First-principles data

Formula  Symmetry  System  Theory  Remark  Result  observed
OsRuAs4  P2/m  -  GGA-PBEsol  doubtful: it includes the strain energy of another functional's geometry  formation enthalpy -0.31 eV atom⁻¹  -
ordered Mg₀.₇₅Zn₀.₂₅Te₀.₈₇₅Se₀.₁₂₅  Imm2  -  TPSS  -  harmonic mean of the directional hole effective masses 0.493 m_e  -
cubic BaTiO₃  -  -  SevenNet-l3i5+D3(BJ) (machine-learned potential)  -  formation enthalpy -3.18 eV atom⁻¹  BaTiO3 (α): formation enthalpy -1651.8 kJ/mol (298 K)
IrPtGe2  Pmc21  -3.6% biaxial strain in the (010) plane, other dimensions held  GGA-PBE  -  density of states within about 0.2 eV of the Fermi energy 0.150 states/eV per atom; strain energy 59.59 meV/atom; average in-plane stress (σ_xx + σ_yy)/2 (tensile > 0) -17.55 GPa  -
ordered MgZr₀.₅Ti₀.₅O₃  I4/m  -  MACE-MPA-0 (machine-learned potential)  -  frequency of the lowest Γ-point optical mode (negative values denote imaginary frequencies) -272.8 cm^-1  -
Sr₃TiO₅  I4/mcm  -  LDA+U  -  volume per atom 14.3 Å³ per atom  -
Ni₂MnIn  Fm3̄m  -  GGA-PBE  -  total magnetic moment per atom 1.06 μB/atom  saturation moment per atom 1.085 μB (low-temperature magnetization)
V₂AlC MAX phase  P6₃/mmc  +1% biaxial strain in the (0001) plane  r2SCAN meta-GGA  -  density of states within about 0.2 eV of the Fermi energy 0.556 states/eV per atom; strain energy 2.450 meV/atom; average in-plane stress (σ_xx + σ_yy)/2 (tensile > 0) 3.462 GPa  -
pyrite-type MgF₂  -  -  PET-OMat-S+D3(BJ) (machine-learned potential)  -  volume per atom 10.2 Å³ per atom  MgF2 (P42/mnm): volume 10.87 Å³/atom (diffraction)
Mg₄MnO₅  R3̄m  +0.8% uniaxial strain along [0001]  PBEsol+U  -  maximum site-projected spin moment 4.645 Bohr magnetons  -
Cs2SnBr3I3  Fmm2  -1.2% biaxial strain in the (100) plane  HSE06@PBE  -  calculated minimum direct band gap 1.333 eV  unstrained Cs2SnBr3I3 (cubic, Fm-3m): band gap 1.43 eV
BaCr2Al2O7  Cmcm  -  PBE+U  -  maximum site-projected spin moment 2.960 Bohr magnetons  -